- wurtsalt ZrZnN2: HSE highest principal lattice thermal conductivity at 300 K from the Peierls–Boltzmann equation with the HSE06 hybrid functional 9.47 W m-1 K-1, HSE06 gain in phonon thermal conductivity at 300 K on removing isotope scattering 2.41 %
- alpha-V2Zn2O7 [C2/c, monoclinic], temperature: 300: HSE highest principal lattice thermal conductivity at 300 K from the Peierls–Boltzmann equation with the HSE06 hybrid functional 3.31 W m-1 K-1, directionally averaged lattice thermal conductivity κ_L of the isotopically pure crystal at 300 K from the HSE06 phonon BTE 2.85 W m-1 K-1, τ_4ph⁻¹/τ_tot⁻¹ for heat-carrying phonons at T = 300 K (HSE06, Boltzmann equation) 23.5 %, HSE06 BTE mean free path Λ_50 at 50% thermal conductivity accumulation at 300 K 28.2 nm, lattice contribution to the a-axis thermal conductivity at 300 K (HSE06 + BTE) 2.82 W m-1 K-1, phononic thermal conductivity κ_ph parallel to the crystallographic b axis at 300 K from the BTE at the HSE06 level 2.41 W m-1 K-1
- Zn7MgO8 [P3m1, trigonal]: HSE highest principal lattice thermal conductivity at 300 K from the Peierls–Boltzmann equation with the HSE06 hybrid functional 37.25 W m-1 K-1
- LuYO4 [Cm, monoclinic]: HSE highest principal lattice thermal conductivity at 300 K from the Peierls–Boltzmann equation with the HSE06 hybrid functional 16.33 W m-1 K-1
- SmInS3 [Pnma], temperature: 300: HSE highest principal lattice thermal conductivity at 300 K from the Peierls–Boltzmann equation with the HSE06 hybrid functional 1.31 W m-1 K-1, directionally averaged lattice thermal conductivity κ_L of the isotopically pure crystal at 300 K from the HSE06 phonon BTE 1.06 W m-1 K-1, τ_4ph⁻¹/τ_tot⁻¹ for heat-carrying phonons at T = 300 K (HSE06, Boltzmann equation) 9.1 %, HSE06 BTE mean free path Λ_50 at 50% thermal conductivity accumulation at 300 K 5.0 nm, lattice contribution to the a-axis thermal conductivity at 300 K (HSE06 + BTE) 0.89 W m-1 K-1, phononic thermal conductivity κ_ph parallel to the crystallographic b axis at 300 K from the BTE at the HSE06 level 1.31 W m-1 K-1
- VO2(M1) [P2_1/c, monoclinic], temperature: 300: HSE (remark: without scattering by spins) highest principal lattice thermal conductivity at 300 K from the Peierls–Boltzmann equation with the HSE06 hybrid functional 7.07 W m-1 K-1, directionally averaged lattice thermal conductivity κ_L of the isotopically pure crystal at 300 K from the HSE06 phonon BTE 6.24 W m-1 K-1, lattice contribution to the a-axis thermal conductivity at 300 K (HSE06 + BTE) 7.06 W m-1 K-1, phononic thermal conductivity κ_ph parallel to the crystallographic b axis at 300 K from the BTE at the HSE06 level 5.78 W m-1 K-1, κ_L,c (300 K, BTE, HSE06) 6.13 W m-1 K-1 [measured: thermal conductivity 3.5 W/(m K) (polycrystal, 99% dense, 295 K, laser flash)]
- InAgTe2 [I-42d, tetragonal], temperature: 300: HSE highest principal lattice thermal conductivity at 300 K from the Peierls–Boltzmann equation with the HSE06 hybrid functional 2.43 W m-1 K-1, directionally averaged lattice thermal conductivity κ_L of the isotopically pure crystal at 300 K from the HSE06 phonon BTE 2.36 W m-1 K-1, τ_4ph⁻¹/τ_tot⁻¹ for heat-carrying phonons at T = 300 K (HSE06, Boltzmann equation) 25.6 %, HSE06 BTE mean free path Λ_50 at 50% thermal conductivity accumulation at 300 K 177.1 nm, lattice contribution to the a-axis thermal conductivity at 300 K (HSE06 + BTE) 2.32 W m-1 K-1, phononic thermal conductivity κ_ph parallel to the crystallographic b axis at 300 K from the BTE at the HSE06 level 2.32 W m-1 K-1 [measured: thermal conductivity 2.05 W/(m K) (polycrystal, 295 K, laser flash)]
- K2S3 [Cmc21], temperature: 300: HSE highest principal lattice thermal conductivity at 300 K from the Peierls–Boltzmann equation with the HSE06 hybrid functional 0.73 W m-1 K-1, directionally averaged lattice thermal conductivity κ_L of the isotopically pure crystal at 300 K from the HSE06 phonon BTE 0.67 W m-1 K-1, τ_4ph⁻¹/τ_tot⁻¹ for heat-carrying phonons at T = 300 K (HSE06, Boltzmann equation) 17.5 %, HSE06 BTE mean free path Λ_50 at 50% thermal conductivity accumulation at 300 K 5.8 nm, lattice contribution to the a-axis thermal conductivity at 300 K (HSE06 + BTE) 0.70 W m-1 K-1, phononic thermal conductivity κ_ph parallel to the crystallographic b axis at 300 K from the BTE at the HSE06 level 0.73 W m-1 K-1
- BiAlCdTe [R3m, rhombohedral]: HSE highest principal lattice thermal conductivity at 300 K from the Peierls–Boltzmann equation with the HSE06 hybrid functional 7.61 W m-1 K-1
- kotoite (Mg3B2O6): HSE highest principal lattice thermal conductivity at 300 K from the Peierls–Boltzmann equation with the HSE06 hybrid functional 11.98 W m-1 K-1
- stannite CuZn2GaSe4 [I-42m], temperature: 300, grain: 1: HSE highest principal lattice thermal conductivity at 300 K from the Peierls–Boltzmann equation with the HSE06 hybrid functional 9.26 W m-1 K-1, directionally averaged lattice thermal conductivity κ_L of the isotopically pure crystal at 300 K from the HSE06 phonon BTE 8.65 W m-1 K-1, τ_4ph⁻¹/τ_tot⁻¹ for heat-carrying phonons at T = 300 K (HSE06, Boltzmann equation) 13.0 %, HSE06 BTE mean free path Λ_50 at 50% thermal conductivity accumulation at 300 K 133.7 nm, lattice contribution to the a-axis thermal conductivity at 300 K (HSE06 + BTE) 8.15 W m-1 K-1, phononic thermal conductivity κ_ph parallel to the crystallographic b axis at 300 K from the BTE at the HSE06 level 8.15 W m-1 K-1
- PrRbTe4 [P4/nbm, tetragonal]: HSE highest principal lattice thermal conductivity at 300 K from the Peierls–Boltzmann equation with the HSE06 hybrid functional 1.28 W m-1 K-1
- Ni2MgF6 [P-31m, trigonal], temperature: 300: HSE (remark: without scattering by spins) highest principal lattice thermal conductivity at 300 K from the Peierls–Boltzmann equation with the HSE06 hybrid functional 10.15 W m-1 K-1, directionally averaged lattice thermal conductivity κ_L of the isotopically pure crystal at 300 K from the HSE06 phonon BTE 9.55 W m-1 K-1, lattice contribution to the a-axis thermal conductivity at 300 K (HSE06 + BTE) 10.15 W m-1 K-1, phononic thermal conductivity κ_ph parallel to the crystallographic b axis at 300 K from the BTE at the HSE06 level 10.15 W m-1 K-1, κ_L,c (300 K, BTE, HSE06) 7.93 W m-1 K-1
- CuBS2 [I-42d], temperature: 300: HSE highest principal lattice thermal conductivity at 300 K from the Peierls–Boltzmann equation with the HSE06 hybrid functional 12.04 W m-1 K-1, directionally averaged lattice thermal conductivity κ_L of the isotopically pure crystal at 300 K from the HSE06 phonon BTE 11.00 W m-1 K-1, τ_4ph⁻¹/τ_tot⁻¹ for heat-carrying phonons at T = 300 K (HSE06, Boltzmann equation) 9.0 %, HSE06 BTE mean free path Λ_50 at 50% thermal conductivity accumulation at 300 K 220.4 nm, lattice contribution to the a-axis thermal conductivity at 300 K (HSE06 + BTE) 10.24 W m-1 K-1, phononic thermal conductivity κ_ph parallel to the crystallographic b axis at 300 K from the BTE at the HSE06 level 10.24 W m-1 K-1
- Ag2Pd6S [Fm-3m, cubic], temperature: 300: HSE (remark: without scattering by electrons; metallic, and in good metals electrons carry most of the heat; the lattice part leaves out scattering by electrons, so may be too high) highest principal lattice thermal conductivity at 300 K from the Peierls–Boltzmann equation with the HSE06 hybrid functional 2.05 W m-1 K-1, directionally averaged lattice thermal conductivity κ_L of the isotopically pure crystal at 300 K from the HSE06 phonon BTE 2.07 W m-1 K-1, lattice contribution to the a-axis thermal conductivity at 300 K (HSE06 + BTE) 2.05 W m-1 K-1, phononic thermal conductivity κ_ph parallel to the crystallographic b axis at 300 K from the BTE at the HSE06 level 2.05 W m-1 K-1, κ_L,c (300 K, BTE, HSE06) 2.05 W m-1 K-1
- HgCuAgSiS4 [I-4, tetragonal], temperature: 300: HSE highest principal lattice thermal conductivity at 300 K from the Peierls–Boltzmann equation with the HSE06 hybrid functional 1.26 W m-1 K-1, directionally averaged lattice thermal conductivity κ_L of the isotopically pure crystal at 300 K from the HSE06 phonon BTE 1.12 W m-1 K-1, τ_4ph⁻¹/τ_tot⁻¹ for heat-carrying phonons at T = 300 K (HSE06, Boltzmann equation) 26.3 %, HSE06 BTE mean free path Λ_50 at 50% thermal conductivity accumulation at 300 K 50.5 nm, lattice contribution to the a-axis thermal conductivity at 300 K (HSE06 + BTE) 1.26 W m-1 K-1, phononic thermal conductivity κ_ph parallel to the crystallographic b axis at 300 K from the BTE at the HSE06 level 1.26 W m-1 K-1
- pyrochlore Y2Ge2O7: HSE highest principal lattice thermal conductivity at 300 K from the Peierls–Boltzmann equation with the HSE06 hybrid functional 6.54 W m-1 K-1
- HfCdO3 [R-3, rhombohedral], temperature: 300: HSE highest principal lattice thermal conductivity at 300 K from the Peierls–Boltzmann equation with the HSE06 hybrid functional 6.63 W m-1 K-1, directionally averaged lattice thermal conductivity κ_L of the isotopically pure crystal at 300 K from the HSE06 phonon BTE 6.13 W m-1 K-1, τ_4ph⁻¹/τ_tot⁻¹ for heat-carrying phonons at T = 300 K (HSE06, Boltzmann equation) 8.6 %, HSE06 BTE mean free path Λ_50 at 50% thermal conductivity accumulation at 300 K 63.9 nm, lattice contribution to the a-axis thermal conductivity at 300 K (HSE06 + BTE) 6.63 W m-1 K-1, phononic thermal conductivity κ_ph parallel to the crystallographic b axis at 300 K from the BTE at the HSE06 level 6.63 W m-1 K-1
- bridgmanite (MgSiO3), temperature: 300, grain: 1000: HSE highest principal lattice thermal conductivity at 300 K from the Peierls–Boltzmann equation with the HSE06 hybrid functional 16.54 W m-1 K-1, directionally averaged lattice thermal conductivity κ_L of the isotopically pure crystal at 300 K from the HSE06 phonon BTE 16.29 W m-1 K-1, τ_4ph⁻¹/τ_tot⁻¹ for heat-carrying phonons at T = 300 K (HSE06, Boltzmann equation) 7.3 %, HSE06 BTE mean free path Λ_50 at 50% thermal conductivity accumulation at 300 K 49.8 nm, lattice contribution to the a-axis thermal conductivity at 300 K (HSE06 + BTE) 15.20 W m-1 K-1, phononic thermal conductivity κ_ph parallel to the crystallographic b axis at 300 K from the BTE at the HSE06 level 16.32 W m-1 K-1 [measured: thermal conductivity 5.1 W/(m K) (perovskite, 300 K, dense body)]
- beta-TaON [P21/c]: HSE highest principal lattice thermal conductivity at 300 K from the Peierls–Boltzmann equation with the HSE06 hybrid functional 26.40 W m-1 K-1
- chalcopyrite CdGeP2 [I-42d, tetragonal], temperature: 300: HSE highest principal lattice thermal conductivity at 300 K from the Peierls–Boltzmann equation with the HSE06 hybrid functional 15.59 W m-1 K-1, directionally averaged lattice thermal conductivity κ_L of the isotopically pure crystal at 300 K from the HSE06 phonon BTE 16.15 W m-1 K-1, τ_4ph⁻¹/τ_tot⁻¹ for heat-carrying phonons at T = 300 K (HSE06, Boltzmann equation) 10.4 %, HSE06 BTE mean free path Λ_50 at 50% thermal conductivity accumulation at 300 K 391.5 nm, lattice contribution to the a-axis thermal conductivity at 300 K (HSE06 + BTE) 15.59 W m-1 K-1, phononic thermal conductivity κ_ph parallel to the crystallographic b axis at 300 K from the BTE at the HSE06 level 15.59 W m-1 K-1 [measured: thermal conductivity 11 W/(m K) (298 K)]
- orthorhombic perovskite CrScO3, temperature: 300: HSE (remark: without scattering by spins) highest principal lattice thermal conductivity at 300 K from the Peierls–Boltzmann equation with the HSE06 hybrid functional 6.61 W m-1 K-1, directionally averaged lattice thermal conductivity κ_L of the isotopically pure crystal at 300 K from the HSE06 phonon BTE 5.68 W m-1 K-1, lattice contribution to the a-axis thermal conductivity at 300 K (HSE06 + BTE) 6.61 W m-1 K-1, phononic thermal conductivity κ_ph parallel to the crystallographic b axis at 300 K from the BTE at the HSE06 level 5.35 W m-1 K-1, κ_L,c (300 K, BTE, HSE06) 4.97 W m-1 K-1
- wurtzite-derived Mg2SbN3: HSE highest principal lattice thermal conductivity at 300 K from the Peierls–Boltzmann equation with the HSE06 hybrid functional 48.16 W m-1 K-1
- CaZnF4 [I41/a], temperature: 300: HSE highest principal lattice thermal conductivity at 300 K from the Peierls–Boltzmann equation with the HSE06 hybrid functional 2.51 W m-1 K-1, directionally averaged lattice thermal conductivity κ_L of the isotopically pure crystal at 300 K from the HSE06 phonon BTE 2.35 W m-1 K-1, τ_4ph⁻¹/τ_tot⁻¹ for heat-carrying phonons at T = 300 K (HSE06, Boltzmann equation) 14.6 %, HSE06 BTE mean free path Λ_50 at 50% thermal conductivity accumulation at 300 K 5.3 nm, lattice contribution to the a-axis thermal conductivity at 300 K (HSE06 + BTE) 2.51 W m-1 K-1, phononic thermal conductivity κ_ph parallel to the crystallographic b axis at 300 K from the BTE at the HSE06 level 2.51 W m-1 K-1
- TaNdSr2O6 [P2_1/c, monoclinic]: HSE highest principal lattice thermal conductivity at 300 K from the Peierls–Boltzmann equation with the HSE06 hybrid functional 2.51 W m-1 K-1
- α-NaFeO2-type HfSrN2: HSE highest principal lattice thermal conductivity at 300 K from the Peierls–Boltzmann equation with the HSE06 hybrid functional 8.73 W m-1 K-1, HSE06 gain in phonon thermal conductivity at 300 K on removing isotope scattering 0.5 %
- TiMnCa2O6 [P2_1/c, monoclinic], temperature: 300: HSE (remark: without scattering by spins) highest principal lattice thermal conductivity at 300 K from the Peierls–Boltzmann equation with the HSE06 hybrid functional 6.13 W m-1 K-1, directionally averaged lattice thermal conductivity κ_L of the isotopically pure crystal at 300 K from the HSE06 phonon BTE 5.80 W m-1 K-1, lattice contribution to the a-axis thermal conductivity at 300 K (HSE06 + BTE) 6.00 W m-1 K-1, phononic thermal conductivity κ_ph parallel to the crystallographic b axis at 300 K from the BTE at the HSE06 level 5.92 W m-1 K-1, κ_L,c (300 K, BTE, HSE06) 5.42 W m-1 K-1
- BiO(PO4) [P212121], temperature: 300: HSE highest principal lattice thermal conductivity at 300 K from the Peierls–Boltzmann equation with the HSE06 hybrid functional 5.04 W m-1 K-1, directionally averaged lattice thermal conductivity κ_L of the isotopically pure crystal at 300 K from the HSE06 phonon BTE 3.67 W m-1 K-1, τ_4ph⁻¹/τ_tot⁻¹ for heat-carrying phonons at T = 300 K (HSE06, Boltzmann equation) 12.7 %, HSE06 BTE mean free path Λ_50 at 50% thermal conductivity accumulation at 300 K 35.7 nm, lattice contribution to the a-axis thermal conductivity at 300 K (HSE06 + BTE) 5.04 W m-1 K-1, phononic thermal conductivity κ_ph parallel to the crystallographic b axis at 300 K from the BTE at the HSE06 level 2.54 W m-1 K-1
- GaY3Te2 [C2/m, monoclinic], temperature: 300: HSE (remark: without scattering by electrons; metallic, and in good metals electrons carry most of the heat; the lattice part leaves out scattering by electrons, so may be too high) highest principal lattice thermal conductivity at 300 K from the Peierls–Boltzmann equation with the HSE06 hybrid functional 9.39 W m-1 K-1, directionally averaged lattice thermal conductivity κ_L of the isotopically pure crystal at 300 K from the HSE06 phonon BTE 9.05 W m-1 K-1, lattice contribution to the a-axis thermal conductivity at 300 K (HSE06 + BTE) 9.38 W m-1 K-1, phononic thermal conductivity κ_ph parallel to the crystallographic b axis at 300 K from the BTE at the HSE06 level 8.21 W m-1 K-1, κ_L,c (300 K, BTE, HSE06) 9.01 W m-1 K-1
- InF3 [R-3c]: HSE highest principal lattice thermal conductivity at 300 K from the Peierls–Boltzmann equation with the HSE06 hybrid functional 3.49 W m-1 K-1
- La2Be2O5 [C2/c]: HSE highest principal lattice thermal conductivity at 300 K from the Peierls–Boltzmann equation with the HSE06 hybrid functional 2.39 W m-1 K-1
- Hg3CdTe4 [P-43m], temperature: 300: HSE (remark: k-mesh untested) highest principal lattice thermal conductivity at 300 K from the Peierls–Boltzmann equation with the HSE06 hybrid functional 1.10 W m-1 K-1, directionally averaged lattice thermal conductivity κ_L of the isotopically pure crystal at 300 K from the HSE06 phonon BTE 1.11 W m-1 K-1, lattice contribution to the a-axis thermal conductivity at 300 K (HSE06 + BTE) 1.10 W m-1 K-1, phononic thermal conductivity κ_ph parallel to the crystallographic b axis at 300 K from the BTE at the HSE06 level 1.10 W m-1 K-1, κ_L,c (300 K, BTE, HSE06) 1.10 W m-1 K-1